* triclinic scandium thiophosphate [P-1], atomically thin sheet, 2 layers: HISS calculated band gap 3.4 eV
* (001) triclinic Cd2CuP2O8 surface [P-1], 19.5 Å film: PBEsol+DMFT calculated band gap 3.9 eV
* (11-20) rhombohedral HgGaSbTe surface [R3m], 11.1 Å film: N12-SX calculated band gap 1.2 eV
* Sr2Cu [Pnma], (010) surface, 6.4 Å film: hybrid DFT (HSE06) calculated band gap 0.0 eV
* (11-20) hexagonal Sc2PBi surface [P63/mmc], 5.7 Å film: DFT (r2SCAN) (remark: doubtful: the gap is so narrow that the bands may be crossed or inverted) calculated band gap 0.1 eV
* (110) tetragonal gallium tantalate surface [I41md], 11.6 Å film: DFT-PBEsol calculated band gap 2.7 eV; vs expt.: bulk GaTaO4 (P2/c): band gap = 4.61 eV (powder, diffuse reflectance)
* Pd2Ni [I4/mmm], (100) surface, 4.1 Å film: HSEsol calculated band gap 0.0 eV
* orthorhombic Ni6Cu5Al [Immm]: r2SCAN+rVV10 calculated band gap 0.0 eV
* K2NaScF6, (100)-cut slab, about 12 Å thick, with Cl for the outermost F: HISS calculated band gap 6.5 eV
* (110) tetragonal VRh8 surface [I4/mmm], 11.3 Å film: r2SCAN+SOC calculated band gap 0.0 eV
* (010) monoclinic Ti2V2C3 surface [C2/m], 4.5 Å film: DFT-PBEsol calculated band gap 0.0 eV
* orthorhombic In5P3S3 [Pmm2]: sX-LDA calculated band gap 1.2 eV
* hexagonal MgZrAl [P-62m]: hybrid DFT (HSE06) calculated band gap 0.0 eV
* monoclinic Pt3Cu2 [C2/m]: MS1 calculated band gap 0.0 eV
* cubic YRhCd4 [F-43m]: DFT-PBEsol (remark: doubtful: the gap is so narrow that the bands may be crossed or inverted) calculated band gap 0.1 eV
* ZrGe3, (001)-cut slab, about 10 Å thick, with Sc for the outermost Zr: HISS calculated band gap 0.0 eV